Simulation summary

When the (100) facet of orthorhombic CoB (cobalt boride) (Pnma, orthorhombic) (5.1 Å thick layer) is calculated with GGA-PBEsol, the surface energy is 3.5 J/m^2. When a neutral Li interstitial in MgZn3O4 (P3m1) (32-atom cell, from the pure elements) is calculated with GGA-PBE, the formation enthalpy is 0.2 eV. We ran SevenNet-l3i5 (machine-learned potential) on the (001) facet of tetragonal K2MgH2F2 (I4/mmm, tetragonal) (13.3 Å thick layer) and found that its surface energy is 0.1 J/m^2. When a neutral P-on-Al antisite (next to 2 P and 2 Sb) in GaAl3P2Sb2 (P-4m2) (32-atom cell, from the pure elements) is calculated with revTPSS (remark: doubtful: it includes the strain energy of another functional's geometry), the formation enthalpy is 2.2 eV. When monoclinic In4AlP2As3 (Cm, monoclinic) is calculated with PBE0, the calculated VBM–CBM gap is 1.8 eV. We ran LDA+U on an As-for-Se substitution (next to 3 Cd and 1 Mg) in rhombohedral MgCd2ZnSe4 (magnesium cadmium zinc selenide) (R3m, rhombohedral) (doped with 25% arsenic) (remark: doubtful) and found that its net μ_spin per cell is 0.184 Bohr magnetons and its highest spin moment of any atom is 0.080 Bohr magnetons. When the (10-10) facet of NiAs-type CrTe (10.7 Å thick layer) is calculated with GGA-PBE, the surface energy is 0.4 J/m^2. When the (0001) facet of 1T-Li2MnO2 (20.9 Å thick layer) is calculated with PW91 (remark: doubtful: it includes the strain energy of another functional's geometry), the surface energy is 0.5 J/m^2. We ran revPBE on rhombohedral YScGa2O6 (yttrium scandium gallium oxide) (R3, rhombohedral) and found that its energy of mixing ΔE_mix (reference states: YGaO3 and ScGaO3, both in space group R32) is -8.556 meV/atom. When a two-dimensional (2D) nanosheet of orthorhombic AgNO2 (Imm2, orthorhombic) (3 monolayers) is calculated with LDA, the electron affinity χ is 5.9 eV. We ran GGA-PBEsol on a Cl-for-O substitution (next to 3 Al and 1 Ga) in β-GaAlO3 (doped with 16.7% chlorine) and found that its calculated maximum gap around the Fermi energy is 0.241 eV and its calculated gap between the highest occupied and lowest unoccupied levels is 0.000 eV. Experimentally, GaAlO3 (alloy, R-3c) has a band gap of 6.45 eV (film, XPS energy-loss onset). We ran LDA on the (11-20) facet of trigonal NbWCN (P3m1, trigonal) (5.8 Å thick layer) (remark: doubtful: it includes the strain energy of another functional's geometry) and found that its surface energy is 3.8 J/m^2. When neutral O at an interstitial site in L12 TiPd3 (Pm-3m, cubic) (32-atom simulation cell) is calculated with GGA-PBEsol, the average DOS within approximately ±0.4 eV of the Fermi level is 0.360 states/eV per atom. When the (001) facet of tetragonal Ru2Al3 intermetallic (I4/mmm, tetragonal) (21.4 Å thick layer) is calculated with GGA-PBE, the work function φ is 3.4 eV. When a N-for-C substitution in cubic Mo3Al2C (molybdenum aluminum carbide) (P4_132, cubic) (1 out of 4) is calculated with MACE-MPA-0 (machine-learned potential), the energy of substitution is -0.6 eV. When a neutral Mo vacancy (site 1 of 2) in delta-MoN (P63mc) (32-atom cell) is calculated with GGA-PBEsol, the average DOS within approximately ±0.4 eV of the Fermi level is 0.430 states/eV per atom. We ran HSE06@PBE on a sheet of In2GaAlSe6 (Cm) (1 layer) and found that its electron affinity χ is 3.9 eV. When the (11-20) facet of sudburyite (PdSb) (P6_3/mmc, hexagonal) (8.1 Å thick layer) is calculated with LDA, the average nearest-neighbor distance is 2.640 angstrom, the slab thickness between the outermost nuclei is 6.145 angstrom and the minimum nearest-neighbour distance is 2.594 angstrom. We ran GGA-PBEsol on a neutral Ge vacancy (next to 4 Si) in SnSi5C4Ge2 (P1) (24-atom cell) and found that its average DOS within approximately ±0.4 eV of the Fermi level is 0.133 states/eV per atom. When the (10-11) facet of α-Ga2O3 (R-3c, rhombohedral) (8.4 Å thick layer) is calculated with GGA-PBE, the calculated direct gap Eg,dir is 1.777 eV. Experimentally, bulk Ga2O3 (corundum, R-3c) has a smallest direct gap of 5.32 eV. When the (11-20) surface of CdHgS2 (P3m1) (6.3 Å film) is calculated with GGA-PBE, the average nearest-neighbor distance is 2.500 angstrom, the slab thickness between the outermost nuclei is 4.488 angstrom and the minimum nearest-neighbour distance is 2.460 angstrom. We ran r2SCAN+rVV10 on trigonal NbMoS3Se (P3m1, trigonal) and found that its average DOS within approximately ±0.4 eV of the Fermi level is 0.361 states/eV per atom. When a sheet of LiSbSe2 is calculated with GGA-PBEsol, the ionisation energy is 4.6 eV. When the (110) facet of cubic MnPtSb (manganese platinum antimonide) (F-43m, cubic) (6.5 Å thick layer) is calculated with GGA-PBE, the work function φ is 4.4 eV.